First-principles data

## Li4(OH)3Br (P21/m)
r2SCAN results
V/N: 11.9 A^3/atom
experiment: volume 12.19 Å³/atom (diffraction)

## Sc₄Ti₃O₁₂ (P1̄)
r2SCAN results
V/N: 10.7 A^3/atom

## SrZn₂As₂ (P3̄m1)
r2SCAN results
V/N: 22.4 A^3/atom

## demicheleite-(Br) (BiSBr) (Pnma)
r2SCAN+rVV10 results
V/N: 27.4 A^3/atom
experiment: volume 26.00 Å³/atom (diffraction)

## Cd₂OS (Cm)
r2SCAN results
V/N: 20.1 A^3/atom

## BaBi₂O₆ (P3̄1m)
r2SCAN results
V/N: 17.5 A^3/atom

## LaCuO₃ (Ama2)
r2SCAN results
V/N: 13.9 A^3/atom
experiment: LaCuO3 (P4/mmm): volume 11.59 Å³/atom (diffraction)

## Co₂Si(P₂O₇)₂ (C2/c)
r2SCAN+U results
V/N: 11.9 A^3/atom
experiment: volume 11.89 Å³/atom (293 K, diffraction)